Calculated properties

[r²SCAN+rVV10] Co3Ni2Si10 (cobalt nickel silicide) (I4/mmm, #139), Zn_Si (site 1 of 3), 10% Zn substitution: density of states within about 0.4 eV of the Fermi energy = 0.329 states/eV per atom
[r2SCAN] CaPt3P (calcium platinum phosphide) (C2/m, #12), V_Ca^{0}, 30 atoms per supercell: density of states within about 0.4 eV of the Fermi energy = 0.374 states/eV per atom
[r²SCAN+rVV10] Zr2Ti4CrN7 (zirconium titanium chromium nitride) (I4/mmm, #139) (remark: not the ground state): density of states within about 0.4 eV of the Fermi energy = 0.401 states/eV per atom, DOS spin polarization near EF = -0.04 %, largest single-site spin moment (m_max) = 2.535 μB
[vdW-DF-cx] Ru-Ir compound Ru4Ir (P-6m2, #187), Pd_Ru (site 1 of 5), 4.17% Pd substitution: density of states within about 0.4 eV of the Fermi energy = 0.865 states/eV per atom
[r2SCAN] CePd2Ge2 (cerium palladium germanide) (I4/mmm, #139): density of states within about 0.4 eV of the Fermi energy = 1.140 states/eV per atom, DOS spin polarization near EF = 50.56 %, largest single-site spin moment (m_max) = 0.890 μB; vs measured: ordered moment 0.85 μB (ThCr2Si2-type tetragonal, powder, for Ce, 1.8 K, neutron diffraction)
[PBEsol] Ca-Cu compound Ca3Cu2 (P4/mbm, #127), Sc_Ca (6-fold site), 1 out of 18: density of states within about 0.4 eV of the Fermi energy = 0.709 states/eV per atom
[r²SCAN+rVV10] Y2Ni12P7 (yttrium nickel phosphide) (P-6, #174), Cl_P (3-fold site), 1 out of 14: density of states within about 0.4 eV of the Fermi energy = 0.555 states/eV per atom
[r2SCAN] As3La8NP3 (R-3m, #166), O_P, 1 out of 6: density of states within about 0.4 eV of the Fermi energy = 0.549 states/eV per atom